DFT results

Experiment gives unstrained SiO2 (quartz, P3121) a band gap of 9.0 eV (approximate). According to HSE06@PBE, quartz (silica) in #154 (ε = -3.6% along [0001], all other strain components zero) has a calculated band gap of 7.6 eV.
In experiments on Cd3 O10 Se3 (P21), the band gap is 4.39 eV (298 K, UV-vis diffuse reflectance). According to HSE06@PBE, Cd3 O10 Se3 in #4 has a calculated band gap of 4.9 eV.